Relaxed structures from a DFT study of Br on P's site in BP (F-43m)

They can include metastable forms and reference structures, such as a clean host or a free molecule. Learned potentials proposed many of the starting structures, and made any amorphous part.

A periodic cell (B27BrP26, charge +2), relaxed in r2SCAN with forces of up to 0.25 eV/Å left:
54
Lattice="-6.8043 0 6.8043 0 6.8043 6.8043 -6.8043 6.8043 0" pbc="T T T"
B -2.271 0.01 2.261
B -4.533 2.269 2.27
B -2.266 4.538 2.297
B -0.14 2.416 2.403
B -4.395 6.662 2.399
P -3.405 3.397 3.399
P -5.683 5.643 3.424
P -7.963 7.928 3.425
B -4.517 4.533 4.549
B -6.795 6.814 4.546
B -4.54 9.066 4.545
B -2.271 2.286 4.55
B -0.013 4.543 4.55
B -2.259 6.79 4.55
P -5.696 3.423 5.643
P -10.186 7.915 5.644
P -7.938 5.671 5.654
P -3.402 5.674 5.676
P -5.667 7.94 5.673
P -7.933 10.206 5.676
B -4.42 2.388 6.676
B -0.104 6.693 6.683
B -2.265 4.538 6.801
B -6.802 4.553 6.809
B -9.057 6.807 6.809
B -4.535 6.808 6.81
B -6.8 9.072 6.81
B -2.278 9.073 6.809
B -4.533 11.326 6.808
P -7.963 3.432 7.908
P -10.176 5.643 7.907
P -5.67 5.68 7.932
P -7.929 7.938 7.931
P -3.406 7.942 7.931
P -10.186 10.228 7.944
P -5.665 10.2 7.931
P -7.952 12.457 7.945
Br -12.473 7.936 7.973
B -4.541 4.547 9.066
B -6.802 6.807 9.075
B -9.065 9.064 9.066
B -6.794 11.332 9.067
P -7.93 5.678 10.204
P -5.667 7.94 10.191
P -10.177 7.951 10.228
P -12.456 10.237 10.228
P -7.94 10.208 10.191
P -10.2 12.475 10.191
B -4.534 6.808 11.325
B -6.801 9.072 11.325
B -9.069 11.342 11.333
P -7.953 7.964 12.449
P -12.443 12.457 12.448
P -10.201 10.208 12.458

A periodic cell (B27BrP26), relaxed in r2SCAN:
54
Lattice="-6.8043 0 6.8043 0 6.8043 6.8043 -6.8043 6.8043 0" pbc="T T T"
B -0.108 2.372 2.393
B -4.41 6.679 2.393
P -3.397 3.388 3.385
P -5.669 5.648 3.399
P -7.945 7.922 3.398
B -4.528 4.529 4.523
B -6.794 6.799 4.532
B -9.061 9.064 4.526
B -4.531 9.06 4.532
B -6.795 2.254 4.551
B -11.334 6.8 4.551
P -5.654 3.412 5.644
P -10.179 7.94 5.644
P -7.928 5.664 5.652
P -3.391 5.657 5.662
P -5.661 7.928 5.662
P -7.933 10.202 5.664
B -4.308 2.479 6.64
B -0.214 6.574 6.638
B -6.79 4.529 6.796
B -9.062 6.803 6.797
B -4.525 6.793 6.802
B -6.797 9.065 6.8
B -2.261 9.056 6.796
B -9.065 11.332 6.814
B -4.535 11.328 6.797
P -7.941 3.404 7.906
P -10.186 5.649 7.904
P -5.656 5.661 7.927
Br -12.466 7.93 7.947
P -7.929 7.936 7.929
P -3.394 7.924 7.928
P -10.175 10.219 7.928
P -5.669 10.196 7.928
P -7.953 12.443 7.928
B -9.064 4.527 9.07
B -6.794 6.797 9.065
B -9.064 9.068 9.069
B -4.53 9.061 9.065
B -11.324 11.333 9.067
B -6.803 11.33 9.068
B -9.065 13.592 9.068
P -7.925 5.665 10.189
P -10.186 7.934 10.203
P -5.662 7.929 10.202
P -12.459 10.212 10.203
P -7.927 10.194 10.198
P -10.202 12.468 10.199
B -9.067 6.794 11.329
B -13.6 11.328 11.329
B -9.064 11.331 11.332
P -7.95 7.918 12.448
P -12.475 12.447 12.449
P -10.2 10.194 12.457

A periodic cell (B27BrP26, charge +1, atomic moments summing to 0.4 μB), relaxed in r2SCAN:
54
Lattice="-6.8043 0 6.8043 0 6.8043 6.8043 -6.8043 6.8043 0" pbc="T T T"
B -2.27 0 2.27
B -4.535 2.268 2.272
B -2.265 4.538 2.282
B -0.119 2.391 2.396
B -4.413 6.683 2.395
P -3.402 3.4 3.397
P -5.678 5.653 3.413
P -7.954 7.931 3.413
B -6.797 2.264 4.548
B -2.261 2.276 4.536
B -9.07 4.538 4.537
B -4.527 4.541 4.536
B -0.004 4.534 4.537
B -11.342 6.812 4.548
B -6.797 6.811 4.543
B -2.269 6.799 4.537
B -4.538 9.069 4.543
P -5.669 3.426 5.649
P -10.181 7.941 5.649
P -7.935 5.673 5.662
P -3.4 5.672 5.671
P -5.668 7.939 5.671
P -7.936 10.208 5.672
B -4.339 2.464 6.655
B -0.188 6.614 6.659
B -6.795 4.546 6.808
B -9.062 6.814 6.808
B -4.533 6.806 6.809
B -6.802 9.074 6.808
B -2.272 9.067 6.808
B -9.07 11.343 6.809
B -4.54 11.334 6.808
P -7.952 3.421 7.913
P -10.186 5.655 7.912
P -5.664 5.676 7.936
P -7.932 7.944 7.937
P -3.403 7.936 7.937
P -10.175 10.236 7.94
P -5.671 10.203 7.937
P -7.964 12.448 7.941
Br -12.474 7.938 7.958
B -4.531 4.543 9.073
B -6.8 6.807 9.075
B -9.065 9.075 9.074
B -6.804 11.336 9.074
P -7.932 5.676 10.201
P -10.186 7.949 10.217
P -5.668 7.94 10.205
P -12.461 10.227 10.217
P -7.933 10.204 10.207
P -10.207 12.479 10.207
P -7.958 7.939 12.454
P -10.204 10.207 12.467
P -12.469 12.454 12.454

A periodic cell (B64BrP63, charge +2), relaxed in r2SCAN:
128
Lattice="-9.0723 0 9.0723 0 9.0723 9.0723 -9.0723 9.0723 0" pbc="T T T"
B -4.541 2.27 2.269
B -6.803 4.533 2.269
B -2.283 4.552 2.279
B -4.522 6.791 2.278
B -0.154 2.418 2.42
B -6.662 8.927 2.408
P -3.41 3.404 3.402
P -5.67 5.664 3.401
P -7.954 7.909 3.43
P -10.241 10.19 3.434
B -4.539 0.004 4.534
B -6.802 2.271 4.53
B -9.068 4.534 4.534
B -4.535 4.54 4.535
B -0.013 4.552 4.549
B -6.794 6.792 4.548
B -2.271 6.804 4.535
B -9.069 9.076 4.549
B -4.524 9.062 4.547
B -6.81 11.336 4.546
B -2.284 2.282 4.55
P -5.668 3.405 5.66
P -7.942 5.671 5.668
P -3.403 5.672 5.669
P -10.21 7.932 5.675
P -5.67 7.938 5.673
P -12.472 10.2 5.669
P -7.939 10.206 5.683
P -10.208 12.477 5.676
B -4.518 2.283 6.784
B -2.27 4.54 6.8
B -6.79 4.553 6.787
B -9.069 6.806 6.806
B -4.536 6.806 6.8
B -0.013 6.789 6.787
B -11.337 9.075 6.806
B -6.802 9.07 6.807
B -2.282 9.061 6.789
B -9.075 11.343 6.807
B -4.538 11.337 6.805
B -6.807 13.606 6.805
P -7.95 3.434 7.905
P -10.209 5.673 7.935
P -5.668 5.678 7.934
P -12.469 7.933 7.934
P -7.938 7.94 7.939
P -3.409 7.937 7.935
P -14.707 10.192 7.9
P -10.203 10.205 7.94
P -5.673 10.207 7.939
P -12.467 12.477 7.935
P -7.938 12.472 7.94
P -10.209 14.736 7.936
B -6.649 2.418 8.917
B -0.145 8.923 8.926
B -9.066 4.548 9.076
B -4.52 4.553 9.058
B -11.337 6.806 9.075
B -6.801 6.809 9.068
B -2.285 6.789 9.059
B -13.594 9.078 9.074
B -9.07 9.073 9.073
B -4.541 9.069 9.068
B -11.335 11.345 9.068
B -6.806 11.339 9.072
B -2.28 11.334 9.077
B -9.076 13.604 9.068
B -4.538 13.606 9.075
B -6.81 15.864 9.076
P -10.237 3.433 10.191
P -12.475 5.67 10.201
P -7.937 5.684 10.204
P -14.711 7.908 10.188
P -10.204 7.941 10.205
P -5.672 7.94 10.207
Br -17.014 10.217 10.2
P -12.46 10.208 10.204
P -7.939 10.207 10.206
P -3.417 10.205 10.205
P -14.71 12.508 10.218
P -10.205 12.473 10.208
P -5.673 12.472 10.205
P -12.475 14.743 10.211
P -7.94 14.728 10.204
P -10.24 16.979 10.22
B -6.808 4.55 11.334
B -9.074 6.808 11.341
B -4.54 6.806 11.337
B -11.337 9.071 11.341
B -6.806 9.073 11.338
B -2.284 9.075 11.336
B -13.596 11.336 11.333
B -9.072 11.34 11.338
B -11.339 13.607 11.338
B -9.069 15.864 11.334
P -10.209 5.678 12.474
P -12.469 7.938 12.474
P -7.938 7.94 12.471
P -14.715 10.221 12.499
P -10.205 10.207 12.471
P -5.673 10.205 12.471
P -16.997 12.507 12.503
P -12.47 12.476 12.477
P -7.939 12.473 12.471
P -14.74 14.746 12.478
P -10.208 14.737 12.478
P -12.48 17.006 12.479
B -6.809 6.806 13.605
B -9.075 9.07 13.603
B -11.338 11.336 13.607
B -13.609 13.607 13.607
B -11.34 15.875 13.608
P -10.209 7.937 14.734
P -12.476 10.209 14.741
P -7.938 10.206 14.726
P -14.74 12.476 14.745
P -10.207 12.475 14.738
P -17.006 14.741 14.742
P -12.474 14.74 14.743
P -14.74 17.006 14.736
B -6.808 9.077 15.861
B -9.066 11.335 15.865
B -11.339 13.606 15.876
B -13.609 15.876 15.875
P -10.235 10.219 16.98
P -12.478 12.476 17.008
P -14.74 14.738 17.007
P -16.996 16.979 16.975

A periodic cell (B64BrP63), relaxed in r2SCAN with forces of up to 0.16 eV/Å left:
128
Lattice="-9.0723 0 9.0723 0 9.0723 9.0723 -9.0723 9.0723 0" pbc="T T T"
B -2.271 2.268 0.002
B -4.537 4.536 0.003
B -6.806 6.803 0.002
B -4.537 2.269 2.27
B -6.805 4.536 2.27
B -2.279 4.547 2.271
B -4.524 6.792 2.27
B -0.178 2.445 2.449
B -6.649 8.913 2.435
P -3.405 3.401 3.404
P -5.672 5.668 3.403
P -7.942 7.91 3.429
P -10.232 10.203 3.429
B -4.536 0 4.536
B -6.804 2.27 4.536
B -2.28 2.269 4.548
B -9.072 4.536 4.536
B -4.539 4.536 4.535
B -0.002 4.548 4.548
B -9.073 9.072 4.54
B -6.805 11.341 4.539
B -6.806 6.791 4.55
B -4.524 9.072 4.55
P -5.67 3.402 5.67
P -7.941 5.67 5.671
P -3.402 5.669 5.671
P -10.208 7.935 5.672
P -5.672 7.938 5.673
P -12.472 10.201 5.668
P -7.939 10.206 5.673
P -10.207 12.474 5.674
B -6.805 0.001 6.804
B -9.071 2.268 6.804
B -4.521 2.267 6.789
B -11.342 4.538 6.804
B -6.805 4.55 6.791
B -13.61 6.804 6.806
B -9.073 6.805 6.805
B -4.537 6.806 6.806
B 0 6.791 6.79
B -11.341 9.073 6.804
B -6.805 9.074 6.805
B -2.28 9.072 6.792
B -9.074 11.341 6.806
B -4.537 11.343 6.806
B -11.339 13.608 6.806
B -6.806 13.608 6.805
P -7.939 3.427 7.915
P -10.208 5.671 7.938
P -5.671 5.672 7.94
P -12.474 7.938 7.938
P -7.939 7.939 7.94
P -3.405 7.939 7.941
P -14.715 10.209 7.912
P -10.206 10.205 7.939
P -5.672 10.207 7.94
P -12.472 12.473 7.938
P -7.939 12.472 7.939
P -10.206 14.739 7.939
B -6.612 2.467 8.882
B -0.176 8.899 8.905
B -9.071 4.54 9.073
B -4.52 4.551 9.072
B -11.341 6.806 9.075
B -6.806 6.806 9.073
B -2.282 6.79 9.073
B -13.608 9.074 9.074
B -9.074 9.072 9.074
B -4.538 9.074 9.073
B -11.339 11.341 9.072
B -6.805 11.342 9.074
B -9.073 13.607 9.072
P -10.228 3.424 10.204
P -12.473 5.668 10.205
P -7.938 5.67 10.208
P -14.718 7.912 10.208
P -10.207 7.939 10.209
P -5.671 7.939 10.206
Br -17.002 10.173 10.214
P -12.473 10.207 10.206
P -7.939 10.206 10.208
P -3.404 10.206 10.209
P -14.715 12.502 10.207
P -10.206 12.472 10.207
P -5.671 12.473 10.209
P -12.474 14.743 10.209
P -7.939 14.738 10.207
P -10.234 16.981 10.209
B -6.804 4.539 11.341
B -9.072 6.806 11.341
B -4.536 6.806 11.34
B -11.34 9.075 11.342
B -6.804 9.073 11.342
B -2.271 9.072 11.34
B -13.608 11.341 11.34
B -9.073 11.342 11.341
B -11.341 13.608 11.339
B -9.073 15.873 11.341
P -10.206 5.673 12.475
P -12.473 7.939 12.475
P -7.939 7.94 12.475
P -14.718 10.209 12.501
P -10.206 10.207 12.475
P -5.671 10.206 12.476
P -17.007 12.498 12.5
P -12.474 12.475 12.475
P -7.938 12.473 12.475
P -14.741 14.744 12.475
P -10.208 14.737 12.476
P -12.476 17.008 12.476
B -11.34 6.807 13.609
B -6.805 6.805 13.608
B -9.073 9.075 13.609
B -11.34 11.343 13.609
B -13.607 13.61 13.609
B -11.34 15.875 13.607
P -10.205 7.938 14.741
P -12.474 10.211 14.744
P -7.937 10.206 14.742
P -14.741 12.476 14.744
P -10.207 12.476 14.744
P -17.007 14.741 14.741
P -12.475 14.744 14.743
P -14.741 17.009 14.743
P -10.23 10.208 16.988
P -12.475 12.476 17.011
P -14.743 14.74 17.011
P -17.011 16.983 16.985

A periodic cell (B64BrP63, charge +1, atomic moments summing to 0.4 μB), relaxed in r2SCAN:
128
Lattice="-9.0723 0 9.0723 0 9.0723 9.0723 -9.0723 9.0723 0" pbc="T T T"
B -4.537 4.535 0.004
B -4.538 2.269 2.271
B -6.803 4.535 2.272
B -2.279 4.549 2.276
B -4.525 6.794 2.276
B -0.159 2.41 2.433
B -6.676 8.924 2.417
P -3.406 3.402 3.404
P -5.67 5.668 3.405
P -7.952 7.905 3.437
P -10.24 10.196 3.437
B -4.537 0.002 4.538
B -6.803 2.27 4.532
B -9.071 4.535 4.538
B -4.536 4.537 4.536
B -0.005 4.549 4.549
B -11.341 6.803 4.539
B -4.526 9.067 4.548
B -6.807 11.338 4.547
B -2.283 2.272 4.553
B -6.8 6.792 4.551
B -9.075 9.072 4.551
P -5.67 3.404 5.663
P -7.942 5.673 5.668
P -3.402 5.672 5.668
P -10.211 7.932 5.68
P -5.67 7.938 5.674
P -12.472 10.203 5.67
P -7.938 10.204 5.68
P -10.207 12.475 5.676
B -6.806 0.006 6.799
B -9.067 2.267 6.8
B -4.515 2.275 6.784
B -11.34 4.535 6.808
B -2.269 4.538 6.802
B -6.798 4.558 6.784
B -13.608 6.803 6.806
B -9.07 6.803 6.809
B -4.536 6.805 6.803
B -0.008 6.791 6.791
B -11.34 9.074 6.809
B -6.803 9.07 6.808
B -2.28 9.065 6.792
B -9.073 11.342 6.808
B -4.536 11.337 6.808
B -6.806 13.607 6.808
P -7.937 3.436 7.904
P -10.208 5.67 7.94
P -5.668 5.677 7.937
P -12.473 7.936 7.94
P -7.939 7.94 7.941
P -3.407 7.937 7.938
P -14.709 10.209 7.905
P -10.203 10.205 7.941
P -5.673 10.207 7.941
P -12.466 12.477 7.938
P -7.937 12.471 7.941
P -10.208 14.736 7.938
B -6.59 2.481 8.861
B -0.16 8.908 8.93
B -9.064 4.541 9.077
B -4.515 4.558 9.067
B -11.339 6.805 9.077
B -6.802 6.808 9.071
B -2.285 6.788 9.066
B -13.603 9.079 9.074
B -9.071 9.072 9.076
B -4.54 9.07 9.072
B -11.337 11.341 9.072
B -6.804 11.341 9.076
B -2.274 11.335 9.078
B -9.073 13.605 9.072
B -6.809 15.869 9.077
P -10.23 3.425 10.201
P -12.475 5.67 10.205
P -7.936 5.679 10.207
P -14.72 7.915 10.198
P -10.205 7.939 10.209
P -5.671 7.939 10.208
Br -17.026 10.178 10.232
P -12.467 10.207 10.209
P -7.938 10.207 10.208
P -3.412 10.204 10.208
P -14.707 12.509 10.206
P -10.206 12.473 10.207
P -5.671 12.474 10.209
P -12.47 14.743 10.211
P -7.94 14.734 10.209
P -10.243 16.974 10.217
B -6.806 4.542 11.336
B -9.073 6.807 11.343
B -4.537 6.804 11.338
B -11.338 9.072 11.343
B -6.805 9.073 11.34
B -2.28 9.073 11.342
B -13.604 11.34 11.337
B -9.072 11.341 11.341
B -11.34 13.606 11.34
B -9.074 15.866 11.342
P -10.206 5.674 12.476
P -12.471 7.939 12.477
P -7.935 7.938 12.474
P -14.721 10.215 12.499
P -10.206 10.208 12.474
P -5.67 10.204 12.474
P -17.002 12.499 12.503
P -12.472 12.474 12.478
P -7.94 12.475 12.474
P -14.74 14.744 12.477
P -10.211 14.735 12.48
P -12.481 17.005 12.479
B -11.34 6.806 13.608
B -6.806 6.804 13.609
B -9.073 9.071 13.604
B -11.34 11.338 13.61
B -13.61 13.607 13.609
P -10.206 7.939 14.738
P -12.475 10.208 14.743
P -7.939 10.207 14.734
P -14.739 12.475 14.749
P -10.209 12.476 14.742
P -17.007 14.741 14.745
P -12.475 14.74 14.743
P -14.74 17.007 14.743
P -10.23 10.212 16.987
P -12.476 12.475 17.012
P -14.74 14.74 17.011
P -17.003 16.983 16.984

A periodic cell (B27BrP26, charge +2), relaxed in HSE06:
54
Lattice="-6.8043 0 6.8043 0 6.8043 6.8043 -6.8043 6.8043 0" pbc="T T T"
B -2.271 0.01 2.261
B -4.533 2.269 2.27
B -2.266 4.538 2.297
B -0.14 2.416 2.403
B -4.395 6.662 2.399
P -3.405 3.397 3.399
P -5.683 5.643 3.424
P -7.963 7.928 3.425
B -4.517 4.533 4.549
B -6.795 6.814 4.546
B -4.54 9.066 4.545
B -2.271 2.286 4.55
B -0.013 4.543 4.55
B -2.259 6.79 4.55
P -5.696 3.423 5.643
P -10.186 7.915 5.644
P -7.938 5.671 5.654
P -3.402 5.674 5.676
P -5.667 7.94 5.673
P -7.933 10.206 5.676
B -4.42 2.388 6.676
B -0.104 6.693 6.683
B -2.265 4.538 6.801
B -6.802 4.553 6.809
B -9.057 6.807 6.809
B -4.535 6.808 6.81
B -6.8 9.072 6.81
B -2.278 9.073 6.809
B -4.533 11.326 6.808
P -7.963 3.432 7.908
P -10.176 5.643 7.907
P -5.67 5.68 7.932
P -7.929 7.938 7.931
P -3.406 7.942 7.931
P -10.186 10.228 7.944
P -5.665 10.2 7.931
P -7.952 12.457 7.945
Br -12.473 7.936 7.973
B -4.541 4.547 9.066
B -6.802 6.807 9.075
B -9.065 9.064 9.066
B -6.794 11.332 9.067
P -7.93 5.678 10.204
P -5.667 7.94 10.191
P -10.177 7.951 10.228
P -12.456 10.237 10.228
P -7.94 10.208 10.191
P -10.2 12.475 10.191
B -4.534 6.808 11.325
B -6.801 9.072 11.325
B -9.069 11.342 11.333
P -7.953 7.964 12.449
P -12.443 12.457 12.448
P -10.201 10.208 12.458

A periodic cell (B27BrP26, charge +1, net moment 1 μB), relaxed in HSE06:
54
Lattice="-6.8043 0 6.8043 0 6.8043 6.8043 -6.8043 6.8043 0" pbc="T T T"
B -2.272 0.005 2.268
B -4.534 2.269 2.273
B -2.265 4.538 2.282
B -0.112 2.384 2.388
B -4.421 6.691 2.388
P -3.402 3.401 3.397
P -5.679 5.652 3.414
P -7.954 7.931 3.414
B -4.538 0.008 4.544
B -6.796 2.263 4.544
B -2.263 2.275 4.539
B -9.069 4.538 4.538
B -4.529 4.54 4.538
B -0.002 4.536 4.538
B -6.794 6.813 4.544
B -2.268 6.8 4.539
B -4.54 9.066 4.543
P -10.181 7.937 5.65
P -5.673 3.425 5.651
P -7.935 5.674 5.66
P -3.399 5.67 5.672
P -5.668 7.94 5.675
P -7.936 10.209 5.671
B -4.342 2.462 6.66
B -0.185 6.617 6.663
B -6.796 4.548 6.809
B -9.061 6.812 6.81
B -4.532 6.805 6.808
B -6.803 9.075 6.809
B -2.274 9.067 6.809
B -9.069 11.342 6.812
B -4.539 11.332 6.809
P -7.953 3.421 7.912
P -10.187 5.654 7.912
P -5.666 5.679 7.935
P -7.929 7.941 7.935
P -3.407 7.939 7.934
P -10.176 10.236 7.945
P -5.668 10.2 7.934
P -7.963 12.448 7.945
Br -12.474 7.938 7.961
B -4.535 4.546 9.072
B -6.801 6.806 9.077
B -9.062 9.071 9.072
B -6.8 11.333 9.071
P -7.933 5.675 10.201
P -10.185 7.949 10.217
P -5.667 7.94 10.201
P -12.461 10.227 10.218
P -7.935 10.206 10.205
P -10.203 12.478 10.205
P -7.957 7.943 12.454
P -10.204 10.206 12.464
P -12.465 12.454 12.454

A periodic cell (B27BrP26), relaxed in HSE06:
54
Lattice="-6.8043 0 6.8043 0 6.8043 6.8043 -6.8043 6.8043 0" pbc="T T T"
B -0.099 2.365 2.378
B -4.42 6.689 2.381
P -3.396 3.391 3.388
P -5.67 5.647 3.397
P -7.941 7.923 3.398
B -4.531 4.531 4.525
B -6.791 6.799 4.533
B -9.06 9.061 4.525
B -4.532 9.057 4.533
B -6.792 2.252 4.55
B -11.336 6.801 4.55
P -5.655 3.412 5.645
P -10.178 7.939 5.644
P -7.928 5.664 5.653
P -3.387 5.653 5.662
P -5.664 7.93 5.665
P -7.936 10.204 5.66
B -4.305 2.481 6.642
B -0.216 6.572 6.641
B -6.787 4.533 6.799
B -9.06 6.804 6.799
B -4.524 6.791 6.797
B -6.801 9.068 6.799
B -2.265 9.052 6.799
B -9.063 11.33 6.817
B -4.536 11.327 6.798
P -7.943 3.405 7.902
P -10.186 5.649 7.904
P -5.655 5.666 7.928
Br -12.466 7.929 7.941
P -7.926 7.934 7.929
P -3.399 7.921 7.929
P -10.175 10.22 7.934
P -5.668 10.193 7.928
P -7.954 12.443 7.933
B -9.064 4.527 9.069
B -6.796 6.794 9.068
B -9.06 9.068 9.068
B -4.528 9.063 9.068
B -11.328 11.334 9.068
B -6.802 11.327 9.067
B -9.067 13.596 9.069
P -7.929 5.663 10.192
P -10.185 7.936 10.201
P -5.662 7.929 10.199
P -12.459 10.208 10.203
P -7.927 10.194 10.201
P -10.201 12.468 10.199
B -9.069 6.797 11.33
B -13.597 11.328 11.328
B -9.065 11.332 11.334
P -7.95 7.919 12.449
P -12.474 12.446 12.449
P -10.2 10.194 12.457

A periodic cell (B27BrP26, charge +2), relaxed in DD-RSH-CAM:
54
Lattice="-6.8043 0 6.8043 0 6.8043 6.8043 -6.8043 6.8043 0" pbc="T T T"
B -2.271 0.01 2.261
B -4.533 2.269 2.27
B -2.266 4.538 2.297
B -0.14 2.416 2.403
B -4.395 6.662 2.399
P -3.405 3.397 3.399
P -5.683 5.643 3.424
P -7.963 7.928 3.425
B -4.517 4.533 4.549
B -6.795 6.814 4.546
B -4.54 9.066 4.545
B -2.271 2.286 4.55
B -0.013 4.543 4.55
B -2.259 6.79 4.55
P -5.696 3.423 5.643
P -10.186 7.915 5.644
P -7.938 5.671 5.654
P -3.402 5.674 5.676
P -5.667 7.94 5.673
P -7.933 10.206 5.676
B -4.42 2.388 6.676
B -0.104 6.693 6.683
B -2.265 4.538 6.801
B -6.802 4.553 6.809
B -9.057 6.807 6.809
B -4.535 6.808 6.81
B -6.8 9.072 6.81
B -2.278 9.073 6.809
B -4.533 11.326 6.808
P -7.963 3.432 7.908
P -10.176 5.643 7.907
P -5.67 5.68 7.932
P -7.929 7.938 7.931
P -3.406 7.942 7.931
P -10.186 10.228 7.944
P -5.665 10.2 7.931
P -7.952 12.457 7.945
Br -12.473 7.936 7.973
B -4.541 4.547 9.066
B -6.802 6.807 9.075
B -9.065 9.064 9.066
B -6.794 11.332 9.067
P -7.93 5.678 10.204
P -5.667 7.94 10.191
P -10.177 7.951 10.228
P -12.456 10.237 10.228
P -7.94 10.208 10.191
P -10.2 12.475 10.191
B -4.534 6.808 11.325
B -6.801 9.072 11.325
B -9.069 11.342 11.333
P -7.953 7.964 12.449
P -12.443 12.457 12.448
P -10.201 10.208 12.458

A periodic cell (B27BrP26, charge +1, net moment 1 μB), relaxed in DD-RSH-CAM:
54
Lattice="-6.8043 0 6.8043 0 6.8043 6.8043 -6.8043 6.8043 0" pbc="T T T"
B -2.272 0.006 2.267
B -4.534 2.269 2.273
B -2.265 4.538 2.284
B -0.114 2.386 2.39
B -4.419 6.689 2.39
P -3.403 3.4 3.397
P -5.679 5.652 3.414
P -7.954 7.931 3.414
B -4.538 0.008 4.543
B -6.797 2.263 4.543
B -2.264 2.275 4.54
B -9.069 4.538 4.537
B -4.529 4.539 4.539
B -0.002 4.536 4.539
B -6.794 6.813 4.544
B -2.268 6.8 4.54
B -4.54 9.066 4.544
P -10.182 7.935 5.65
P -5.675 3.425 5.65
P -7.935 5.674 5.658
P -3.398 5.67 5.672
P -5.668 7.94 5.675
P -7.936 10.209 5.671
B -4.345 2.46 6.659
B -0.182 6.619 6.663
B -6.796 4.548 6.81
B -9.061 6.812 6.81
B -4.532 6.804 6.809
B -6.803 9.075 6.809
B -2.274 9.067 6.81
B -9.069 11.342 6.814
B -4.538 11.331 6.809
P -7.953 3.421 7.911
P -10.186 5.654 7.911
P -5.666 5.679 7.935
P -7.929 7.941 7.935
P -3.407 7.939 7.934
P -10.177 10.235 7.944
P -5.668 10.2 7.934
P -7.962 12.45 7.945
Br -12.474 7.938 7.963
B -4.535 4.546 9.072
B -6.801 6.806 9.077
B -9.063 9.071 9.072
B -6.799 11.333 9.071
P -7.932 5.676 10.201
P -10.185 7.949 10.217
P -5.667 7.94 10.2
P -12.46 10.227 10.218
P -7.936 10.207 10.203
P -10.203 12.478 10.203
P -7.957 7.945 12.454
P -10.204 10.206 12.462
P -12.464 12.455 12.454

A periodic cell (B27BrP26), relaxed in DD-RSH-CAM:
54
Lattice="-6.8043 0 6.8043 0 6.8043 6.8043 -6.8043 6.8043 0" pbc="T T T"
B -2.26 4.527 2.267
B -0.102 2.367 2.38
B -4.417 6.686 2.384
P -3.397 3.391 3.388
P -5.67 5.647 3.397
P -7.941 7.923 3.398
B -6.792 2.252 4.549
B -4.531 4.53 4.525
B -11.335 6.801 4.549
B -6.791 6.799 4.534
B -9.061 9.061 4.526
B -4.532 9.057 4.534
P -5.658 3.412 5.644
P -10.178 7.937 5.644
P -7.928 5.664 5.651
P -3.387 5.652 5.662
P -5.664 7.93 5.665
P -7.936 10.205 5.66
B -4.308 2.478 6.642
B -0.213 6.575 6.641
B -6.788 4.534 6.799
B -9.06 6.804 6.799
B -4.524 6.791 6.797
B -6.801 9.068 6.8
B -2.266 9.053 6.799
B -9.063 11.33 6.819
B -4.535 11.326 6.799
P -7.944 3.406 7.9
P -10.185 5.648 7.902
P -5.655 5.666 7.928
Br -12.466 7.929 7.944
P -7.926 7.934 7.928
P -3.399 7.921 7.928
P -10.176 10.219 7.934
P -5.668 10.193 7.927
P -7.953 12.444 7.934
B -6.796 6.794 9.068
B -9.06 9.067 9.068
B -4.528 9.063 9.068
B -11.329 11.335 9.069
B -6.801 11.326 9.067
B -9.067 13.597 9.07
P -7.928 5.664 10.192
P -10.184 7.936 10.201
P -5.662 7.929 10.197
P -12.459 10.208 10.203
P -7.927 10.194 10.199
P -10.201 12.468 10.197
B -9.068 6.797 11.331
B -13.597 11.328 11.328
B -9.065 11.332 11.333
P -7.95 7.921 12.448
P -12.471 12.446 12.448
P -10.2 10.194 12.455
